Calculated properties

TASK on r2SCAN geometries gives GaAlAs2 (P-4m2) with Be on 12.5% of the Al sites (1.4×10²¹ cm⁻³) (ordered alloy, periodic array of neutral dopants, at the undoped r2SCAN lattice, no spin-orbit coupling) (remark: the same calculation in HSE06 missed its lab check) a calculated change in the band gap on doping (between the host-like band edges) of -0.065 eV.
r2SCAN predicts that an O atom (bonded to 2 In and 1 Ga; 3.15 Å from the defect) at an O vacancy holding one H (charge -1; as H on metal; the missing O was bonded to 3 In and 1 Ga; nearest metals Ga at 1.5 Å, In at 2.4 Å, In at 2.4 Å, In at 2.5 Å and Ga at 3.6 Å) in amorphous In-Ga oxide (In:Ga = 1:1) (remark: not checked against measurements; a learned potential made the glass; it may ionize in a larger cell; metals trap two of the electrons, and in HSE06 such forms are almost never as stable as charge +1; without the cell's charged background, about 0.2 eV higher per unit of positive charge; with the core hole its sign may differ) has an initial-state O 1s binding-energy shift (relative to its element's mean in the defect-free film) of 0.03 eV and an initial-state O 1s binding-energy shift (relative to the same atom without the defect) of 0.00 eV.
r2SCAN predicts that the Si-F pair (Si on Mo's site and F off-centre on a vacant Mo site) in Mo in Im-3m (108-site supercell) (remark: not checked against measurements; may include binding to the vacancy beside F; only an order of magnitude, with no vibrational entropy) has a log10 of the equilibrium pairing constant (the pairs' concentration over the product of the lone atoms', all per host atom, in dilute solution at 100 °C) of 5.0 and a log10 of the equilibrium pairing constant (the pairs' concentration over the product of the lone atoms', all per host atom, in dilute solution at 400 °C) of 3.0.
HSE06 ΔSCF on r2SCAN geometries predicts that a Ga atom (neighbours O at 1.86, 1.95, 1.98 and 2.25 Å; H at 1.55 Å; nearest metal Ga at 3.02 Å; 1.55 Å from the defect) at an O vacancy holding one H (charge -1; as H on metal; the missing O was bonded to 3 Ga; nearest metals Ga at 1.9 Å, Ga at 2.0 Å, Ga at 2.5 Å, Ga at 2.9 Å and Zn at 3.0 Å) in amorphous GaZnO_x (Ga/Zn = 5/1) (remark: not checked against measurements; a learned potential made the glass; metals trap two of the electrons; includes a lasting rearrangement of the glass; without the cell's charged background, about 0.2 eV higher per unit of positive charge) has a core-level Ga 2p binding-energy shift (relative to its element's mean in the defect-free film) of -0.20 eV.
HSE06 predicts that the Zn_Al–Hf_Al complex in alpha-Al2O3 in R-3c (charge -1, spin 1/2, about C1 symmetry, nucleus: O with 3 Al at 1.81 to 1.94 Å and 1 Hf at 2.08 Å, 2.08 Å from the atom with the most spin) has an isotropic ¹⁷O hyperfine coupling a of 3.10 MHz, an axial ¹⁷O hyperfine coupling b (A∥ = a + 2b) of -6.12 MHz, a quadrupole coupling eQVzz/h of ¹⁷O of 2.13 MHz, a field-gradient asymmetry η of 0.34, a net spin on the atom (in its Voronoi cell) of 0.072 electrons and a net p spin on the atom (in its PAW sphere) of 0.013 electrons.
HSE06 gives I_ad on free-standing ML 2H-MoTe2 (remark: not checked against measurements) a formation energy when neutral (from solid I) of 0.55 eV.
transition-state theory with Eckart tunneling on ωB97M-V//ωB97X-D3(BJ) gives the gas-phase abstraction SiH(N(CH3)2)3 + H → SiH(N(CH2)(CH3))(N(CH3)2)2 + H2 a log10 of the rate constant in cm³ molecule⁻¹ s⁻¹ (100 °C, high-pressure limit) of -12.2, a log10 of the rate constant in cm³ molecule⁻¹ s⁻¹ (200 °C, high-pressure limit) of -11.9, a log10 of the rate constant in cm³ molecule⁻¹ s⁻¹ (300 °C, high-pressure limit) of -11.6 and a log10 of the rate constant in cm³ molecule⁻¹ s⁻¹ (400 °C, high-pressure limit) of -11.3.
r2SCAN with half a core hole predicts that an O atom (neighbours Zn at 2.06 Å (which has 4 O), In at 2.17 Å (5 O), In at 2.18 Å (6 O), In at 2.18 Å (5 O); 3.25 Å from the defect) at an O vacancy (charge 0; the missing O was bonded to 3 In and 1 Zn; nearest metals In at 1.6 Å, Zn at 1.8 Å, In at 2.0 Å, In at 2.9 Å and In at 3.7 Å) in amorphous InZnO_x (In/Zn = 2/1) (convolved with a 1 eV broadening function, energies calibrated on the observed peak of ZnO) (remark: such values missed their lab check; a learned potential made the glass; includes a lasting rearrangement of the glass) has an onset of the O K-edge absorption (where the cross-section reaches 0.25 Mb) of 531.10 eV, a centroid of the O K-edge absorption (over 528 to 548 eV) of 538.30 eV, a peak energy of the O K-edge absorption (1st of 2 peaks) of 534.2 eV and a peak energy of the O K-edge absorption (2nd of 2 peaks) of 538.4 eV.
HISS gives a regular Hf-O bond near the interface of HfO2/nitrided SiO2 on Si(001) (1.1 Å into the amorphous SiO2 from interface 2, the first interface of SiO2 with HfO2, total charge 0, reaction: Hf-O + HF → Hf-F + H-O) (remark: one path at one site in one model; may include a change elsewhere in the stack; not checked against measurements) a reaction energy (final less initial state) of 1.74 eV.
RPBE predicts that CaO in Fm-3m (tensile axis ∥ [100], all other σij = 0) has a true tensile stress (at 1% tensile strain) of 1.39 GPa, a true tensile stress (at 2.5% tensile strain) of 3.16 GPa, a true tensile stress (at 5% tensile strain) of 5.40 GPa and a true tensile stress (at 7.5% tensile strain) of 6.95 GPa.
ωB97M-V//ωB97X-D3(BJ) gives the gas-phase reaction MoCp2 + Si(OH)(OSiH3)3 → MoH(OSi(OSiH3)3)Cp2 (second reactant: a molecular model of a lone silanol; surface modeled: silica) (remark: not checked against measurements) a reaction enthalpy at 298 K of -123.3 kJ/mol, a Gibbs energy of reaction at 100 °C and 1 bar of -33.2 kJ/mol, a Gibbs energy of reaction at 200 °C and 1 bar of -9.7 kJ/mol, a Gibbs energy of reaction at 300 °C and 1 bar of 13.7 kJ/mol and a Gibbs energy of reaction at 400 °C and 1 bar of 36.9 kJ/mol.
r2SCAN + transition-state theory gives H at an interstitial site in amorphous In-Ge oxide (In:Ge = 5:1 at. ratio) (155-atom supercell, sample 2) (remark: a learned potential made the glass; the activation energy is too high, to judge by measurements on In-Ga-Zn oxides; corrected for the glass's own relaxation) an activation energy of the defect's diffusivity (charge +1, 100 to 400 °C) of 1.34 eV and a log10 of the diffusivity's Arrhenius prefactor in cm²/s (charge +1, 100 to 400 °C) of -1.7.
RPBE//r2SCAN+rVV10 predicts that the reaction SnH2* → SnH* + H* (decomposition of an adsorbed fragment; the group's H moves to a surface Ge atom that is bonded to its site) bridging neighbouring atoms of two dimers in one row (Ge and Ge) on otherwise clean Si(001)-2×1, with its top layer of Ge (2.36 nm² cell) (remark: r2SCAN+rVV10 missed its lab check on barriers; the reference surface relaxed to a lower form) has an activation barrier of 0.53 eV and a reverse barrier of 0.80 eV.
PBEsol ΔSCF on r2SCAN+rVV10 geometries predicts that a C atom (in a molecule with no bond to the surface; bonded to 2 O and C) of intact adsorbed acetic acid on amorphous Si3N4 with NH2 and NH surface densities of 4.3 and 4.3 nm⁻², respectively (surface coverage 0.86 nm⁻²) (remark: its lab check passed, but had no case like this; one small patch, and a learned potential made the glass; the surface is metastable, as it has a lower form; less sure, as electrons probably drifted into a level that the hole pulls down) has a core-level C 1s binding energy (from the vacuum level of the adsorbate-free surface, calibrated to one measured line) of 292.79 eV.
PBEsol gives HfC in Fm-3m a lattice constant a of 4.613 Å. Experiment gives HfC (Fm-3m) a = 4.64 Å (powder, X-ray diffraction).
PBEsol ΔSCF on r2SCAN+rVV10 geometries predicts that a surface N atom (bonded to 2 H and Ga, and to Mo of the adsorbate; donating an H bond to N; level with the adsorbate-free surface's top heavy atom) beside intact adsorbed MoO2Cl2 on GaN(10-10), with one NH2 on each top Ga and one H on each top N (coverage 1.01 per nm²) (remark: its lab check passed, but had no case like this) has a core-level N 1s binding energy (from the vacuum level of the adsorbate-free surface, calibrated to one measured line) of 402.72 eV and a core-level N 1s binding-energy shift (relative to the substrate's own line) of 1.49 eV.